Calculated properties

According to RPBE, HgCdSeTe (space group R3m) (at the lattice parameters of HgZnSeTe) (remark: doubtful) has a Hill shear modulus of 8.36 GPa, a Young's modulus (Voigt–Reuss–Hill average) of 23.83 GPa, a stiffness matrix element C11 of 69.92 GPa, a stiffness matrix element C12 of 48.24 GPa, a stiffness matrix element C13 of 42.59 GPa and a stiffness matrix element C33 of 73.50 GPa.
At the MACE-MPA-0 (machine-learned potential) level, CuPt-ordered InP0.5As0.5 (-2% (0001) biaxial strain) shows an atomic volume of 27 A^3/atom.
At the DFT-PBEsol level, NbCoCu (space group Imma) (uniaxial strain ε = -1.2% along [001]) shows a longest Cu bond length in the first coordination shell of 2.375 Å and a mean transverse strain ε_trans of 0.454 %.
According to DFT-PBEsol, Mo2N (space group I4_1/amd) (-1% (001) biaxial strain) has a unit-cell parameter a of 4.174 Å, a unit-cell edge length c of 8.040 Å, a volumetric mass density of 9.765 g/cc, a mean nearest-neighbour distance of 2.085 Å, a minimum distance from N to its nearest neighbors of 2.085 Å and a longest N bond length in the first coordination shell of 2.088 Å. Experimentally, unstrained Mo2N (tetragonal, I41/amd) has a = 4.21, c = 8.06 Å. Experimentally, unstrained Mo2N (β, tetragonal, I41/amd) has a density of 9.3 g/cm³.
According to DFT-PBEsol, NaRbSn2I6 (space group P4/mmm) (remark: doubtful: the gap is so narrow that the bands may be crossed or inverted) has a calculated direct band gap of 0.113 eV.
According to DFT-r2SCAN, TiMo (space group Cmmm) has a bulk modulus B0 of 184 GPa.
At the DFT-PBEsol level, ScInGa2O6 (space group R3) (biaxially strained by +1.5% in the (0001) plane, cell otherwise fixed) shows a CBM effective mass of 0.27 m₀.
At the DFT-PBEsol level, MgCu2O3 (space group Pmmn) shows a calculated band-gap energy of 0.0 eV. In the lab, it shows a band gap of 1.0 eV.